Simulation summary

Within DFT-LDA, Ga2AlAsSb2 (P3m1) (+2.25% uniaxial strain along [0001]) (remark: without LO-TO splitting) is found to have a highest phonon wavenumber at q = 0 (without LO–TO splitting) of 326 cm⁻¹.
ordered Hg0.4Zn0.6S0.2Te0.8 (R3m) was studied in Stillinger-Weber (force field) (remark: without LO-TO splitting), where its highest phonon wavenumber at q = 0 (without LO–TO splitting) equals 390 cm⁻¹.
Within r2SCAN meta-GGA, SnGeSi (P-3m1) (remark: without LO-TO splitting) is found to have a highest phonon wavenumber at q = 0 (without LO–TO splitting) of 422 cm⁻¹.
Experimentally, unstrained InSe (gamma (layered), R3m) has a highest zone-centre phonon of 227 cm⁻¹ (Raman). Within DFT (PBEsol), rocksalt indium monoselenide (+3% uniaxial strain along [001]) (remark: without LO-TO splitting) is found to have a highest phonon wavenumber at q = 0 (without LO–TO splitting) of 115 cm⁻¹.
K2NbBiO6 (Fm-3m) was studied in DFT (PBEsol) (remark: without LO-TO splitting), where its highest phonon wavenumber at q = 0 (without LO–TO splitting) equals 802 cm⁻¹.
Fe3PbSn2 (P6/mmm) was studied in HSE06 hybrid DFT (remark: not the ground state; doubtful; without LO-TO splitting), where its highest phonon wavenumber at q = 0 (without LO–TO splitting) equals 243 cm⁻¹.
Within DFT (PBEsol), TaNb4CN4 (P3m1) (remark: without LO-TO splitting) is found to have a highest phonon wavenumber at q = 0 (without LO–TO splitting) of 685 cm⁻¹.
When unstrained Li2O (antifluorite, Fm-3m) is measured, the highest zone-centre phonon is 520 cm⁻¹ (powder, Raman spectroscopy). Within r2SCAN meta-GGA, lithia (Li2O) (Pnma) (-1% uniaxial strain along [010]) (remark: without LO-TO splitting) is found to have a highest phonon wavenumber at q = 0 (without LO–TO splitting) of 691 cm⁻¹.
InAl2P3 (Imm2) (at 2 GPa) was studied in r2SCAN meta-GGA (remark: without LO-TO splitting), where its highest phonon wavenumber at q = 0 (without LO–TO splitting) equals 458 cm⁻¹.
Within r2SCAN meta-GGA, Fe2Co (I4/mmm) (at 8 GPa) (remark: without LO-TO splitting) is found to have a highest phonon wavenumber at q = 0 (without LO–TO splitting) of 347 cm⁻¹.
NbZr4TiN6 (P4mm) was studied in DFT (PBEsol) (remark: without LO-TO splitting), where its highest phonon wavenumber at q = 0 (without LO–TO splitting) equals 626 cm⁻¹.
Within DFT (PBEsol), MgCd3Hg2S6 (P3m1) (remark: without LO-TO splitting) is found to have a highest phonon wavenumber at q = 0 (without LO–TO splitting) of 357 cm⁻¹.
Mg2Sc2Cu (I4/mmm) (-0.5% uniaxial strain along [100]) was studied in SevenNet-0 (machine-learned potential) (remark: without LO-TO splitting), where its highest phonon wavenumber at q = 0 (without LO–TO splitting) equals 210 cm⁻¹.
Ga2Se2S (Cm) (-4.5% biaxial strain in the (100) plane, other dimensions held) was studied in rVV10 (remark: without LO-TO splitting), where its highest phonon wavenumber at q = 0 (without LO–TO splitting) equals 342 cm⁻¹.
Within DFT (PBEsol), Ti4WCo3 (P4/mmm) (remark: without LO-TO splitting) is found to have a highest phonon wavenumber at q = 0 (without LO–TO splitting) of 336 cm⁻¹.
ZrMoS4 (Pm) (+3% biaxial strain in the (001) plane) was studied in rVV10 (remark: without LO-TO splitting), where its highest phonon wavenumber at q = 0 (without LO–TO splitting) equals 359 cm⁻¹.
Within r2SCAN+D4, NaCuC2 (P4/mmm) (remark: without LO-TO splitting) is found to have a highest phonon wavenumber at q = 0 (without LO–TO splitting) of 2004 cm⁻¹.
ordered LiCl0.75Br0.25 (Pm-3m) (-1.2% biaxial strain in the (001) plane) was studied in PET-OMat-S (machine-learned potential) (remark: without LO-TO splitting), where its highest phonon wavenumber at q = 0 (without LO–TO splitting) equals 300 cm⁻¹.
Within DFT (PBEsol), Cu2Al (I4/mmm) (on the lattice of Au2Al) (remark: without LO-TO splitting) is found to have a highest phonon wavenumber at q = 0 (without LO–TO splitting) of 152 cm⁻¹.
ZrCuAl2 (P4/mmm) was studied in AM05 (remark: without LO-TO splitting), where its highest phonon wavenumber at q = 0 (without LO–TO splitting) equals 356 cm⁻¹.
HgSn4SeTe4 (I4mm) was studied in PET-OMAD-S (machine-learned potential) (remark: without LO-TO splitting), where its highest phonon wavenumber at q = 0 (without LO–TO splitting) equals 118 cm⁻¹.
platinum diselenide (PtSe2) (R-3m) (at 1 GPa) was studied in rVV10 (remark: without LO-TO splitting), where its highest phonon wavenumber at q = 0 (without LO–TO splitting) equals 213 cm⁻¹.
When SnS2 (P-3m1) at ambient pressure is measured, the highest zone-centre phonon is 339 cm⁻¹ (single crystal, room-temperature far-infrared reflectivity). 1T-tin(IV) sulfide (at 4.5 GPa) was studied in r2SCAN+D3(BJ) (remark: without LO-TO splitting), where its highest phonon wavenumber at q = 0 (without LO–TO splitting) equals 352 cm⁻¹.
TaZrV2N4 (Pmm2) was studied in MACE-MPA-0 (machine-learned potential) (remark: without LO-TO splitting), where its highest phonon wavenumber at q = 0 (without LO–TO splitting) equals 619 cm⁻¹.